rocksalt BaPo; r2SCAN+rVV10; mean atomic volume 46 A^3/atom
Pt3CuB (#161); DFT (r2SCAN); mean atomic volume 13 A^3/atom
HgF (#139); r2SCAN+D4; mean atomic volume 18 A^3/atom [observed: volume 18.25 Å³/atom (diffraction)]
PtTe (#166); DFT (r2SCAN); mean atomic volume 24 A^3/atom [observed: volume 22.65 Å³/atom (diffraction)]
In2Se2S (#160); rev-vdW-DF2; mean atomic volume 26 A^3/atom
ScMgPtGa (#216); DFT-PBE; mean atomic volume 17 A^3/atom
α-Bi2O3; r2SCAN+rVV10; mean atomic volume 16 A^3/atom [observed: volume 16.51 Å³/atom (diffraction)]
Ac2CoFeO6 (#225); r2SCAN+U; mean atomic volume 12 A^3/atom
BiTh2SbN2 (#49); DFT (r2SCAN); mean atomic volume 24 A^3/atom
NaInS2 (#166); r2SCAN+rVV10; mean atomic volume 21 A^3/atom [observed: volume 20.76 Å³/atom (diffraction)]
K2SnO3 (#36); DFT (r2SCAN); mean atomic volume 18 A^3/atom [observed: K2SnO3 (Pnma): volume 17.66 Å³/atom (diffraction)]
Sc2NSe (#194); DFT (r2SCAN); mean atomic volume 15 A^3/atom
β-Si3N4; DFT (r2SCAN); mean atomic volume 10 A^3/atom [observed: volume 10.40 Å³/atom (295 K, diffraction)]
Na2LiBiSb2 (#123); DFT (r2SCAN); mean atomic volume 25 A^3/atom
YCdPb (#139); DFT (r2SCAN); mean atomic volume 26 A^3/atom
LiW2N4H3 (#160); vdW-DF3-opt2; mean atomic volume 8 A^3/atom